PET-OMAD-S (machine-learned potential) gives In3B5P6As2 (R3m) a ΔHf of -0.02 eV per atom.
HSE06 gives corundum-type In2S3 a calculated lowest direct band-gap energy E_dir of 1.643 eV. In experiments on In2S3 (β, tetragonal, spinel type, I41/amd), the smallest direct gap is 2.03 eV.
r²SCAN gives Hf2TiVO8 (Pmm2) a length of lattice vector a of 3.832 Å, a b-axis length of 3.904 Å, a lattice parameter c of 10.02 Å, a calculated density of 6.468 g/cm3, a mean nearest-neighbour distance of 1.963 Å and a shortest V–X distance (X in the first shell) of 1.883 Å.
r²SCAN predicts that Ni4Ta3 (I4/mmm) (ε_biax = -1.6% in the (110) plane) has a volume per atom of 13.4 Å³ per atom.
PBEsol predicts that InPd6Gd2 (P-3m1) (ε_[0001] = -1.5%, uniaxial) has a mean ε_trans of 0.545 %.
LDA gives CS2 (Cmce) (remark: doubtful: it relaxed to a cell whose proportions differ from the given one's by over 8%) a volume per atom of 21.8 Å³ per atom.
LAK gives chalcopyrite MgSiN2 a volume per atom of 10.6 Å³ per atom.
GFN1-xTB (tight binding) gives MgPb4Se3Te2 (R-3m) a lowest zone-centre optic mode frequency (negative when imaginary) of 22.60 1/cm.
PBEsol gives BiAlS (Cmc2_1) (ε_biax = -3% in the (001) plane) (remark: doubtful) a strain energy of 15.24 meV/atom.
HSE06+D3 gives CH6BF4N3 (R3m) (at 3 GPa) a mean nearest-neighbour distance of 1.157 Å, a shortest B–X distance (X in the first shell) of 1.382 Å and a first-shell B bond distance (max.) of 1.404 Å.
GW (G0W0 from r2SCAN) predicts that K2CdTiO4 (I-4) has a calculated band gap of 4.66 eV.
rMS-RPBEl gives Ta3MoN2 (P3m1) (+1.5% biaxial strain in the (0001) plane) a density of states within about 0.2 eV of the Fermi energy of 0.500 states/eV per atom, a strain energy of 5.054 meV/atom and an average in-plane stress (tensile positive) of 4.430 GPa.
PBEsol predicts that AgTa3 (Cmmm) (at 8 GPa) has a volume per atom of 16.7 Å³ per atom.
SevenNet-0+D3(BJ) (machine-learned potential) gives LaTaO4 (Cmc21) (-3% uniaxial strain along [100]) a strain energy of 11.08 meV/atom and a tension-positive uniaxial stress of -8.370 GPa.
PBEsol gives KSrCO3F (P-6m2) (-3% biaxial strain in the (0001) plane) a lowest zone-centre optic mode frequency (negative when imaginary) of 58.50 1/cm, an average ε∞ of 2.417, a mean long-wavelength refractive index of 1.555 and an extraordinary minus ordinary refractive index of -0.126. Experiment gives unstrained KSrCO3F (P-6m2) a size of the birefringence of 0.1049 (at 1064 nm, refractive indices measured at five wavelengths).
MACE-MPA-0 (machine-learned potential) predicts that BaSiP2O8 (C2/m) has a bulk modulus B of 80 GPa.
PET-MAD-S 1.6 (machine-learned potential) predicts that V2HfC2 (Immm) has a GH of 108.5 GPa, a polycrystalline Young's modulus (Hill) of 270.3 GPa, a Poisson's ratio from the Hill-averaged bulk and shear moduli of 0.245, a polycrystalline longitudinal sound velocity of 6.207 km s⁻¹, an aggregate shear-wave velocity VS of 3.606 km s⁻¹ and a Debye temperature (elastic) of 518.8 K.
SevenNet-l3i5 (machine-learned potential) predicts that Al3NiRhPt (P4mm) (ε_[110] = +1.2%, uniaxial) has a strain energy of 0.478 meV/atom and a tension-positive uniaxial stress of 0.967 GPa.
vdW-DF gives Ir3Fe (Pm-3m) a density of states within about 0.2 eV of the Fermi energy of 1.120 states/eV per atom, a mean magnitude of the group velocity on the Fermi surface of 3.407 10⁵ m/s, a spin polarization ratio near the Fermi energy of 31.29 % and a largest local spin magnetic moment μ_spin of 2.988 Bohr magnetons.
HSE06 predicts that Ni2Si (Fm-3m) has a ΔHf of -0.39 eV per atom. As measured, Ni2Si (Pnma) has a formation enthalpy of -140.7 kJ/mol, or -0.4861 eV/atom (298 K).
r²SCAN gives W5AlTa4 (P4/mmm) (ε_biax = -2.4% in the (100) plane) a lattice parameter c of 15.02 Å, a calculated density of 17.19 g/cm3, a mean nearest-neighbour distance of 2.746 Å, a shortest Al–X distance (X in the first shell) of 2.672 Å, a first-shell Al bond distance (max.) of 3.357 Å and a strain perpendicular to the (100) plane of 2.442 %.
MEAM (force field) gives Pt4Mo (I4/m) (ε_biax = -1.2% in the (001) plane) a strain energy of 4.011 meV/atom and an average in-plane stress (tensile positive) of -3.720 GPa.
PET-MAD-S 1.6 (machine-learned potential) gives Cu4Pd2Ti (C2/m) a volume per atom of 13.1 Å³ per atom.
PBEsol gives AlCo2Si (Fm-3m) (ferromagnetic (110) planes stacked antiferromagnetically) a density of states within about 0.4 eV of the Fermi energy of 0.759 states/eV per atom, a largest local spin magnetic moment μ_spin of 0.000 Bohr magnetons and an energy difference ΔE relative to the calculation started from ferromagnetic (FM) order of 29.82 meV per Co atom.